DFT results

According to AM05, Fe2BaSe3 (space group Pnma) (remark: in its own antiferromagnetic order) has a magnetization M of 0.00 μ_B/atom.
According to r2SCAN+rVV10, dimorphite (As4S3) has a modulus of elasticity in shear (isotropic) of 6.11 GPa, an isotropic Young's modulus of 15.5 GPa, a polycrystalline Poisson's ratio ν of 0.270, an elastic stiffness constant C11 of 19.6 GPa, an elastic stiffness constant C12 of 8.1 GPa and an elastic stiffness constant C13 of 7.4 GPa.
According to BEEF-vdW, wurtzite AlN (space group P63mc) (remark: without LO-TO splitting) has an ω_max(Γ) of 713 cm^-1. In the lab, AlN (F-43m) shows a highest zone-centre phonon of 646 cm⁻¹ (film, infrared spectroscopic ellipsometry).
According to GGA-PBEsol, HgBaSe2 (space group Pmc21) has a cell volume per atom of 30.3 Å^3/atom. In the lab, HgBaSe2 (Pmc21) shows a volume of 30.76 Å³/atom (153 K, diffraction).
According to r2SCAN0, wurtzite CdSe (remark: the highest polar mode's) has a frequency of the q = 0 transverse optical mode of 169 cm^-1. As measured, it has a zone-centre TO phonon of 171 cm⁻¹ (wurtzite, A1, Raman spectroscopy).
At the r2SCANh level, perite BiPbO2Cl (on the r2SCAN structure) shows a computed E_g of 3.17 eV. Experiment gives BiPbO2Cl (Cmcm) an optical gap of 2.45 eV (at an unstated temperature, by diffuse reflectance, on a powder).
At the r2SCAN0 level, Ca4PrO(BO3)3 (space group Cm) (remark: of the electrons alone, at long wavelengths) shows a refr. index of 1.68 and a birefringence Δn of 0.0284.
At the MS2 level, tetragonal BiOCl shows a unit-cell edge length a of 3.881 Å and a unit cell dimension c of 7.560 Å. Measurements on it find a = 3.887, c = 7.354 Å (diffraction).
At the revPBE level, delafossite CuGaO2 (space group R-3m) (remark: without LO-TO splitting) shows an ω_max(Γ) of 660 cm^-1. In the lab, CuGaO2 (R-3m) shows a highest zone-centre phonon of 729 cm⁻¹ (rhombohedral delafossite, Raman spectroscopy).
According to HSEsol, wurtzite ZnO (space group P63mc) has a computed minimum vertical gap between the valence and conduction bands of 2.47 eV. In the lab, it shows a band gap of 3.37 eV (wurtzite).
At the CAM-B3LYP level, antifluorite Li2O (on the r2SCAN structure) shows a computed E_g of 9.99 eV. In experiments on it, the band gap is 8.0 eV (single crystal).
According to AM05, c-BAs has a bulk elastic modulus of 139 GPa. In the lab, it shows a bulk modulus of 148 GPa (zinc blende).
According to BEEF-vdW, Zr5Ge3 (space group P63/mcm) has a formation energy per atom of -0.78 eV per atom.
At the optB86b-vdW level, Hg2SO4 (space group P2/c) shows a computed minimum vertical gap between the valence and conduction bands of 2.72 eV.
According to GGA-PBE, pyrochlore Ti2Y2O7 (remark: the highest of several) has a LO(Γ) frequency of 696 cm^-1.
According to r²SCAN, TiBr2 (space group P-3m1) has a cohesive energy of 3.82 eV per atom.
At the r2SCAN0 level, 1T-ZrSe2 shows a cell volume per atom of 26.9 Å^3/atom.
At the r2SCAN+D4 level, infinite-layer NiLaO2 shows a bulk elastic modulus of 162 GPa.
At the RPBE level, pyrophanite (TiMnO3) (space group R-3) shows a formation energy per atom of -2.29 eV per atom. Experiment gives it a formation enthalpy of -1354 kJ/mol (298 K).
At the r2SCAN+rVV10 level, Mo2Hf (space group Fd-3m) shows a cell volume per atom of 17.8 Å^3/atom. In the lab, Mo2Hf (Fd-3m) shows a volume of 17.93 Å³/atom (diffraction).
According to HSE06, corrected for spin-orbit coupling, antifluorite K2Te has a computed E_g of 2.70 eV.
At the HSE06+D3 level, AlNb2C MAX phase (remark: without LO-TO splitting) shows an ω_max(Γ) of 686 cm^-1.
According to BLYP, C14 Os2Y has a cell volume per atom of 18.9 Å^3/atom.
At the r²SCAN level, CsSbSe2 (space group P21/c) shows a cohesive energy of 2.92 eV per atom.